DFT results

α-quartz silica, Cd incorporated on the Si sublattice, net spin moment: 1 μB for charge -1, 0 μB for charge -2 / HSE / configuration coordinate displacement ΔQ for the -1/-2 transition: 5.94 amu^½ Å / maximum atomic displacement between charge states -1 and -2: 0.45 Å
the reaction Ir(acac)* → Ir(CH3C(O)CC(CH3)O)* + H* on Ir(111), acac: acetylacetonate / optB88-vdW//rev-vdW-DF2 (remark: the same calculation in rev-vdW-DF2 missed its lab check) / forward barrier Ea,fwd, referenced to the adsorbed reactant: 0.95 eV
gas-phase ion-pair formation e⁻ + Bi(NMe2) → Bi⁺ + NMe2⁻ + e⁻ / CCSD(T)//ωB97X-D3(BJ) (remark: not checked against measurements; a ground state's spin is unsure; an atom's spin-orbit lowering may be too small) / thermodynamic threshold energy at 0 K: 8.26 eV
bare C54-phase TiSi2(001), reaction [C4H12NSi]* + Hf(NMe2)4 → NMe2* + [C4H12NSi]Hf(NMe2)3* (Hf(NMe2)4 = tetrakis(dimethylamido)hafnium) at a full inhibitor layer of bis(dimethylamino)dimethylsilane (bound by SiMe2(NMe2)2 → SiC4H12N* + C2H6N*; 1.3 per nm²), at a gas pressure of 10 Pa, in a 1.57 nm² simulation cell / transition-state theory on optB88-vdW//r2SCAN+rVV10 (remark: not checked against measurements; from a constrained structure, not a true saddle; other bonds change too; the final products' energy is unknown; the slab has a lower form; with estimated vibrations) / log10(r_net / s⁻¹) per site at 150 °C, competing reactions neglected: -40.8 / log10(r_net / s⁻¹) per site at 250 °C, competing reactions neglected: -34.4 / log10(r_net / s⁻¹) per site at 350 °C, competing reactions neglected: -30.0
hexagonal SiC (silicon carbide) in P63mc, no. 186, substitutional Sb on the Si site at the (5,3) triple Shockley stacking fault on the (0001) plane, 4H, Zhdanov sequence towards the Si face, q = +1 / PBEsol on rescaled r2SCAN geometries (VASP) (remark: not checked against measurements; uncertain by about 0.01 eV from the potential step across the fault) / segregation energy (on the site nearest the fault plane, negative if bound, from the bulk's hexagonal site, from the side of the polar fault on which the guest's energy is lower): 0.181 eV / segregation energy (on the lowest site near the fault, negative if bound, from the bulk's hexagonal site, from the side of the polar fault on which the guest's energy is lower): 0.112 eV
homogeneous gas reaction ZrCl4 + SiCl3 → ZrCl3 + SiCl4 (abstraction route) / ωB97X-D3(BJ) / entropy change from separated reactants to the transition state on the doublet potential energy surface at 298 K and 1 bar: -169.9 J/(mol K) / ZPE(TS) − ΣZPE(isolated reactants) for the doublet path: 2.8 kJ mol⁻¹
single hydrogen atom at an oxygen vacancy site in amorphous In-Ga-Zn oxide, cation ratio In:Ga:Zn = 1:4:1, no. of sampled sites that can trap electrons: 24, Fermi level position: CBM / r²SCAN (remark: a learned potential made the glass; not checked against measurements) / percentage of sites favoring the +1 charge state energetically: 100 %
low-density amorphous InGaZnO4 (4.75 g/cm³), In atom (bonded to 4 O; to 5 O without the defect; 3.28 Å from the defect) at an O vacancy holding one H (charge -1; as H on metal; the missing O was bonded to 1 In, 1 Ga and 1 Zn; nearest metals Zn at 1.6 Å, Ga at 2.0 Å, In at 2.5 Å, Ga at 3.2 Å and Zn at 3.7 Å) / LAK on r2SCAN geometries (remark: such values missed their lab check, which had only other elements; a learned potential made the glass; metals trap two of the electrons, and in HSE06 such forms are almost never as stable as charge +1) / nuclear quadrupole interaction constant C_Q(¹¹⁵In): -242 MHz
Ru(dmbd)(CO)3 adsorbed on Ru/Si-terminated CsCl-type RuSi(110), dmbd: 2,3-dimethylbutadiene / optB88-vdW//rev-vdW-DF2 (remark: the same calculation in rev-vdW-DF2 missed its lab check) / binding energy to the surface (negative if bound): -0.89 eV / ΔE_form (ref. Ru(s), CH4(g), H2O(g), H2(g)): 9.97 eV
gas-phase dissociative electron attachment e⁻ + In(allyl)Me2 → InMe2⁻ + allyl / B2GP-PLYP-D3(BJ)//ωB97X-D3(BJ) (remark: not checked against measurements) / thermodynamic threshold energy at 0 K: 0.86 eV
clean molybdenum (110) surface, inhibitor layer of methoxytrimethylsilane (bound by SiMe3(OMe) → SiC4H11O* + ½ H2), 1.54 nm² surface unit cell / optB88-vdW//r2SCAN+rVV10 (remark: r2SCAN+rVV10 missed its lab check on layers' densities and losses) / mean reaction energy of the molecules added between 0 and 0.7 per nm²: -1.14 eV / mean reaction energy of the molecules added between 0.7 and 1.3 per nm²: -0.94 eV / mean reaction energy of the molecules added between 1.3 and 2 per nm²: -1.39 eV / mean reaction energy of the molecules added between 2 and 2.6 per nm²: -1.10 eV
Ne + Re system (two neutral atoms in free space), lowest-energy state found, with respect to the isolated atoms / scalar-relativistic ωB97M-V (remark: not checked against measurements; lacks spin-orbit coupling, which matters here) / E_int at R = 2.6 Å: 0.304 eV / E_int at R = 2.8 Å: 0.160 eV / E_int at R = 3 Å: 0.079 eV / E_int at R = 3.25 Å: 0.026 eV
ordinary Ge–Ge bond in the vicinity of the Ge(001)/GeO2 interface, 1.1 Å into the Ge from interface 1, total charge 0, reaction: Ge-Ge + H2O → Ge-OH + H-Ge / HISS (remark: one path at one site in one model; not checked against measurements) / relative energy of the initial state (zero: separated neutral site and H2O gas molecule): 0.02 eV / relative energy of the transition state (zero: separated neutral site and H2O gas molecule): 3.02 eV / FS energy referenced to the separated reactants, neutral site and gas-phase H2O: 1.64 eV
In + Sb system (two neutral atoms in free space), lowest-energy electronic solution found, classical scattering integral over the repulsive part of the pair potential, energy as ECM / scalar-relativistic Hartree-Fock (remark: not checked against measurements) / transport cross section at 100 eV: 5.52 Å² / transport cross section at 300 eV: 3.62 Å² / transport cross section at 1000 eV: 2.06 Å² / transport cross section at 3000 eV: 1.11 Å²
gaseous PO2, name: phosphorus dioxide / ωB97M-V//ωB97X-D3(BJ) (remark: not checked against measurements) / vertical ionization energy: 11.66 eV / ionization energy (adiabatic): 10.80 eV / vertical EA: 3.09 eV / adiabatic electron affinity Eea: 3.43 eV / vertical photodetachment energy of the anion: 3.68 eV
near-interface Si dangling-bond defect backed by one N and two C at nitrided SiO2 on 4H-SiC(11-20), 0.6 Å into the 4H-SiC from interface 2, total charge +1, reaction: Si-H + H on an anion → bare Si + H2 / r²SCAN (remark: one path at one site in one model; the same calculation in HSE06 missed its lab check) / backward barrier: 0.31 eV
clean (100) surface of TiN, surface Ti atom (bonded to H and 5 N; 0.1 Å below the adsorbate-free surface's top heavy atom; one of 2 alike) beside intact adsorbed Si2H6, surface coverage 0.86 nm⁻² / RPBE ΔSCF on r2SCAN+rVV10 geometries (remark: its lab check passed, but had no case like this) / Ti 2p3/2 BE shift from the substrate signal: 0.05 eV
AlAs (aluminum arsenide), Ru incorporated on the Al sublattice / DD-RSH-CAM (remark: less sure for a partly filled d or f shell; a charge may not be stable) / ε(−2/−1) − Ev: 2.04 eV / Ec − ε(−2/−1): 0.19 eV
cubic NiAl (nickel monoaluminide) in Pm-3m, no. 221, held under 8 GPa hydrostatic compression / RPBE / length of lattice vector a: 2.870 Å [observed: NiAl (Pm-3m) at ambient pressure: a = 2.88 Å]
pseudomorphic Ag/Zr(0001) / rev-vdW-DF2 (remark: the same calculation in r2SCAN+rVV10 missed its lab check on wetting) / energy cost per film atom of growing monolayer 1 from strain-free bulk metal (negative when wetting is favoured): -0.42 eV / formation energy per atom of monolayer 2 relative to the unstrained bulk metal: 0.14 eV / formation energy per atom of monolayer 3 relative to the unstrained bulk metal: 0.18 eV / energy per unit area to cover the bare substrate with one monolayer taken from the bulk metal: -0.76 J/m^2 / Eb per atom at 1 ML vs. free atoms (positive = bound): 3.19 eV / subsurface burial energy of the first monolayer, per atom (negative if burial is favored): 0.74 eV
gas-phase reaction Al(CH3CH(CH3)O)(C2H5)2 → AlH(CH3CH(CH3)O)(C2H5) + C2H4 / transition-state theory on CCSD(T)//PBE0-D3(BJ) with Lindemann falloff (remark: the same calculation in ωB97M-V missed its lab check on main-group rates) / log10 of the pressure-dependent rate constant in s⁻¹ at 300 °C and 100 Pa of N2: -1.7
Al + Cl system (two neutral atoms in free space), energies in the center-of-mass system, collision at zero impact parameter, lowest state found / scalar-relativistic PBE0 (remark: not checked against measurements) / r_min at 1 eV: 1.548 Å / r_min at 3 eV: 1.494 Å / r_min at 10 eV: 1.366 Å / r_min at 30 eV: 1.173 Å / r_min at 100 eV: 0.876 Å / r_min at 300 eV: 0.622 Å
α-Al2O3 in R-3c, vacancy of O, net spin 0 μB at charge 0 and 1 μB at charge -1 / r²SCAN (remark: one charge is never the lowest (negative U); from an extrapolated curve; such barriers missed their lab check, and real ones can be far lower) / classical electron capture barrier at charge 0 from the configuration coordinate diagram: 0.39 eV / electron capture barrier from Marcus theory (initial charge state 0): 0.38 eV
gaseous MoFCl4, name: tetrachlorofluoromolybdenum / binary-encounter-Bethe (BEB) theory on Hartree-Fock orbitals with an ωB97M-V threshold (remark: not checked against measurements; its ionization threshold is unsure; Hartree-Fock's electronic state may differ from DFT's) / σ_max (total electron-impact ionization): 16.3 Å² / electron energy E_max at peak ionization cross section: 78 eV
SiFCl⁻ formation by electron attachment to gas-phase SiF2Cl with loss of a neutral fluorine atom / PBE0-D3(BJ)//ωB97X-D3(BJ) (remark: not checked against measurements) / thermodynamic threshold energy at 0 K: 3.69 eV
A-lanthanum oxide, Re incorporated on the La sublattice / r2SCAN with HSE06 band edges (remark: such peaks were too low in GaN) / peak emission energy Eem for hole capture at charge 0 (if radiative): 1.83 eV
gaseous HfF4(C2H4), name: (ethylene)tetrafluorohafnium / ωB97X-D3(BJ) / Hirshfeld atomic charge of Hf: 0.93 e / Hirshfeld charge on each F atom: -0.27 e / Hirshfeld charge on the C2H4 ligand: 0.16 e
the reaction CNH* → CN* + H* on Co/Si-terminated CoSi(100) / harmonic transition-state theory on rev-vdW-DF2 (remark: this method missed its lab check on barriers) / decadic logarithm of the forward rate coefficient in s⁻¹ at 200 °C: 1.8 / decadic logarithm of the forward rate coefficient in s⁻¹ at 300 °C: 3.5 / decadic logarithm of the forward rate coefficient in s⁻¹ at 400 °C: 4.7 / base-10 logarithm of the per-site reverse rate constant in s⁻¹ at 300 °C and unit coverages: 7.7
Si(100)-(2×1), with one H on each dimer atom, etch step (*Si)2(*SiH)SiBr + HF(g) → (*Si)2SiBrF + *SiH2 (HF breaking the Si-Si dimer bond), 1.18 nm² cell / transition-state theory on RPBE//r2SCAN+rVV10 (remark: r2SCAN+rVV10 missed its lab check on barriers) / log10 of the reaction rate per free site in s⁻¹ from the gas phase at 1 Torr and 25 °C: -26.0 / log10 of the reaction rate per free site in s⁻¹ from the gas phase at 1 Torr and 250 °C: -13.5 / log10 of the reaction rate per free site in s⁻¹ from the gas phase at 1 Torr and 600 °C: -6.7
hcp cobalt in P63/mmc, no. 194, diffusion of Co-site Ru via Co vacancies, path: the lowest for long-range travel / GGA-PBEsol (remark: a rival form or path lies close; the same calculation in RPBE missed its lab check) / lowest principal value of the migration dipole tensor, P_saddle − ⟨P_ground⟩ with the ground state averaged over its orientations (positive when it dilates the lattice): -2.1 eV / ΔP2 (ΔP1 ≤ ΔP2 ≤ ΔP3), principal values of the saddle-point elastic dipole minus the orientation-averaged ground-state dipole, positive = expansive: 3.7 eV / maximum eigenvalue of the elastic dipole difference P_saddle − ⟨Pgs⟩, with ⟨ ⟩ the average over orientations (positive = expansive): 6.9 eV
gas-phase dissociation Me2O → OCH3 + CH3, parent molecule: dimethyl ether / B2GP-PLYP-D3(BJ)//ωB97X-D3(BJ) (remark: not checked against measurements) / BDE at 0 K: 3.44 eV
Cl on O's site in amorphous In-Ga-Zn oxide (In:Ga:Zn = 5:1:6), at an O site originally bonded to Ga at 1.82 Å, In at 2.13 Å, In at 2.19 Å, Fermi level at the conduction band minimum, against ½Cl2 and ½O2 / r²SCAN (remark: a learned potential made the glass; not checked against measurements; one site in one model) / formation energy in charge state +1: 1.14 eV